formula	space group	case	observed	theory	remark	result
Na4H4TeSSe2	Cm, no. 8	-	-	DFT-PBEsol	-	formation energy -0.6 eV/atom
TaMoAu2	Cmmm, no. 65	-	-	DFT (r2SCAN)	-	formation energy 0.1 eV/atom
LaCuZn2	R3m	-	-	HSE12s	-	theoretical band gap 0.0 eV
Mn4Fe2GeSi	P-4m2, no. 115	-	-	DFT-PBEsol	doubtful	transverse speed of sound in a polycrystal 4.016 km/s; elastic Debye temperature 600.4 K
LaCuGa2Al	I-4m2, no. 119	-	-	PET-OMat-S (machine-learned potential)	-	lowest optical phonon at the zone centre (negative if imaginary) 59.45 cm⁻¹
Cs2AgGaF6	Fm-3m	-	-	PET-MAD-S 1.6 (machine-learned potential)	-	formation energy -2.7 eV/atom
ZrRhBi	F-43m, no. 216	-2% (001) biaxial strain	-	hybrid DFT (HSE06)	-	theoretical band gap 1.3 eV
HfSn2S6	R-3, no. 148	at p = 2 GPa	-	rVV10	-	volume 22 Å³/atom
Lu2PbCl2	R-3m, no. 166	-	-	r2SCAN+D3(BJ)	-	lattice constant a 4.134 Å; lattice constant c 27.60 Å; density 7.658 g/cm³; mean distance to the nearest neighbour 2.827 Å
KRhSe2	R-3m, no. 166	-	-	RPA@r2SCAN	-	formation energy -0.8 eV/atom
AgCl3	R-3m, no. 166	-	-	DFT-PBEsol	doubtful: two programs disagree under PBEsol	lowest optical phonon at the zone centre (negative if imaginary) 39.28 cm⁻¹
AgRhSe2	R3m, no. 160	-	-	DFT (r2SCAN)	-	volume 21 Å³/atom
BaSr2Tl3S3Cl3	Cm	-	-	r2SCAN+rVV10	-	volume 31 Å³/atom
Rb3NaI4	Cmmm	-	-	DFT-PBEsol	-	static dielectric constant 7
NbFeCoSi	F-43m, no. 216	-	-	PBEsol+SOC	-	net magnetic moment 0.5 μB/atom
gallium phosphide (GaP)	Fm-3m, no. 225	cell parameters taken from InP	-	hybrid DFT (HSE06)	-	density of states within about 0.2 eV of the Fermi level 0.539 states/eV per atom; mean Fermi velocity 9.154 10⁵ m/s
CoIrPt8	P4/m, no. 83	-	-	PBEsol+DMFT	-	largest lasting moment of a d shell in the paramagnet 1.683 μB; largest instantaneous moment of a d shell 1.956 μB; mass enhancement of the quasiparticles 1.729
BaSrPBr	R3m, no. 160	-	-	DFT-PBEsol	without LO-TO splitting	highest zone-center phonon frequency 238 cm-1
zincblende strontium oxide	F-43m, no. 216	-	SrO (Fm-3m): volume 14.99 Å³/atom (diffraction)	DFT-PBEsol	-	volume 21 Å³/atom
LiBa2CuSb2	P-6m2, no. 187	-	-	PET-MAD-S 1.6+D3(BJ) (machine-learned potential)	-	shear modulus (Hill average) 29.72 GPa; Young's modulus (Hill average) 71.32 GPa; elastic constant C11 83.53 GPa; elastic constant C12 20.65 GPa; elastic constant C13 21.06 GPa; elastic constant C33 65.65 GPa
Li2LaLuTe4	P2/m	-	-	PET-MAD-S 1.6 (machine-learned potential)	-	bulk modulus 34 GPa
Be2Zn3CdSe2Te4	C2, no. 5	+2% [100] uniaxial strain	-	DFT (r2SCAN)	-	energy relative to the unstrained cell 1.651 meV/atom; uniaxial stress, positive in tension 1.057 GPa
Ti2AlCu	P4/mmm, no. 123	cell parameters taken from Ti2AlAg	-	MACE-MPA-0 (machine-learned potential)	-	lowest optical phonon at the zone centre (negative if imaginary) 118.7 cm⁻¹
AlZn2SbSO5	P1, no. 1	-	-	MACE-MPA-0+D3(BJ) (machine-learned potential)	-	shear modulus (Hill average) 58.56 GPa; Young's modulus (Hill average) 153.5 GPa; Poisson's ratio (Hill average) 0.311; longitudinal speed of sound in a polycrystal 6.259 km/s; transverse speed of sound in a polycrystal 3.278 km/s; elastic Debye temperature 477.7 K
As2S2Se	R-3m	-	-	HSE06+D3	-	density 4.603 g/cm³; mean distance to the nearest neighbour 2.533 Å; lattice constant a 3.635 Å; lattice constant c 27.71 Å; mean distance from the As site to its 6 nearest neighbours 2.617 Å
La2FeNiO6	R-3, no. 148	-	-	DFT-PBEsol	-	elastic constant C13 132.9 GPa; elastic constant C33 300.7 GPa; elastic constant C44 55.21 GPa; largest spin moment on one atom 2.036 μB; Poisson's ratio (Hill average) 0.400; longitudinal speed of sound in a polycrystal 5.750 km/s
KY2BiO6	R3, no. 146	at p = 8 GPa	-	HSEsol	-	theoretical band gap 3.3 eV
α-magnesium antimonide	-	+1% [0001] uniaxial strain	-	DFT (LDA)	-	energy relative to the unstrained cell 0.565 meV/atom; uniaxial stress, positive in tension 0.710 GPa
GaB2N2P	I-4m2, no. 119	at p = 9 GPa	-	PET-OMat-S (machine-learned potential)	-	volume 9 Å³/atom
Sc2AsN	P4/mmm, no. 123	-	-	revTPSS	-	density of states within about 0.4 eV of the Fermi level 0.095 states/eV per atom
MgMoRh2	P4/mmm, no. 123	-	-	hybrid DFT (HSE06)	-	theoretical band gap 0.0 eV
Pt4Al3Ge	Pm, no. 6	-	-	hybrid DFT (HSE06)	doubtful: it relaxed to a cell whose proportions differ from the given one's by over 8%	volume 16 Å³/atom